Calculated properties

Sc4Ni2CuGa (R-3m) | DFT (r2SCAN) | volume 16.7 Å³ per atom
orthorhombic Hf₂TiN₃ (No. 71) | DFT (r2SCAN) | volume 11.0 Å³ per atom
rhombohedral Na₃CeY₃Se₈ (No. 166) | r²SCAN+rVV10 | volume 26.9 Å³ per atom
trigonal MgIrZnSi (No. 164) | DFT (r2SCAN) | volume 15.6 Å³ per atom
Pd8AlBi2 (C2/m) | DFT (r2SCAN) | volume 16.9 Å³ per atom
trigonal MgPtIrO₆ (No. 163) | DFT (r2SCAN) | volume 11.1 Å³ per atom
monoclinic Ba₂Ir₂In (No. 15) | DFT (r2SCAN) | volume 27.2 Å³ per atom
monoclinic Pd₈In₂Bi (No. 12) | DFT (r2SCAN) | volume 16.7 Å³ per atom
Eu2SiTe2S2 (P21/m) | r²SCAN+rVV10 | volume 26.8 Å³ per atom
trigonal KLiFe₂Br₈ (No. 147) | r²SCAN+U+rVV10 | volume 29.7 Å³ per atom
hexagonal RaSi₄O₉ (No. 188) | DFT (r2SCAN) | volume 12.5 Å³ per atom
monoclinic BaRhF₅ (No. 15) | DFT (r2SCAN) | volume 18.1 Å³ per atom
monoclinic Mg₃Ni₇As₄ (No. 12) | DFT (r2SCAN) | volume 13.7 Å³ per atom
AmAu4 (I4/mmm) | DFT (r2SCAN) | volume 21.2 Å³ per atom
monoclinic Na₂CuMgF₆ (No. 14) | r²SCAN+U | volume 11.3 Å³ per atom
tetragonal Ca₃Cu₂ (No. 127) | DFT (r2SCAN) | volume 26.2 Å³ per atom
tetragonal GaCrIrO₆ (No. 102) | r²SCAN+U | volume 10.1 Å³ per atom
monoclinic BaCu₂F₆ (No. 12) | r²SCAN+U | volume 15.6 Å³ per atom
monoclinic Mg₂CoSn₂ (No. 15) | DFT (r2SCAN) | volume 21.8 Å³ per atom
orthorhombic HfRhAs (No. 62) | DFT (r2SCAN) | volume 16.2 Å³ per atom
SrAgSb2 (Pnma) | r²SCAN+rVV10 | volume 27.9 Å³ per atom
C16H10F4O2S2 (C2/c) | r²SCAN+rVV10 | volume 10.9 Å³ per atom
orthorhombic Ir₅Ga (No. 65) | DFT (r2SCAN) | volume 14.2 Å³ per atom
rhombohedral Na₄Cr₃NpS₈ (No. 166) | DFT (r2SCAN) | volume 19.4 Å³ per atom
monoclinic Fr₂Tl₃Pb (No. 15) | DFT (r2SCAN) | volume 45.8 Å³ per atom
monoclinic PdPt₅B₃ (No. 12) | DFT (r2SCAN) | volume 13.3 Å³ per atom
monoclinic CeMn₂I₈ (No. 12) | r²SCAN+U+rVV10 | volume 45.3 Å³ per atom
C6H10CoO6 (C2/c) | r²SCAN+U+rVV10 | volume 8.6 Å³ per atom [experiment: volume = 8.79 Å³/atom (165 K, diffraction)]
tetragonal IrGa₄Al (No. 140) | DFT (r2SCAN) | volume 16.6 Å³ per atom
orthorhombic SrPd₅In₇ (No. 44) | DFT (r2SCAN) | volume 20.2 Å³ per atom
tetragonal La₂Pt₃ZnSn₄ (No. 115) | DFT (r2SCAN) | volume 22.8 Å³ per atom
tetragonal Li₂CaMoF₈ (No. 82) | r²SCAN+U | volume 11.1 Å³ per atom